Simulation summary

- K3VS4 in Pnma: r2SCAN+rVV10 electric field gradient (EFG) Vzz at vanadium nuclei -0.66 ×10²¹ V/m², asymmetry parameter η of the V EFG tensor 0.44, V quadrupolar coupling constant CQ (absolute value) 0.824 MHz, highest zero-field quadrupole resonance frequency of the V nuclei 0.173 MHz
- BaCa(CO3)2 in P2_1/m: r2SCAN shifted to the HSE06 gap refractive index in the long-wavelength limit 1.65, ε∞ 2.73, index of refraction at 589 nm 1.67, optical birefringence (λ → ∞) 0.147, Δn(589 nm) 0.154, Abbe no. 66 [experiment: refractive index 1.525 (at 589 nm, least principal value, mineralogical optical data)]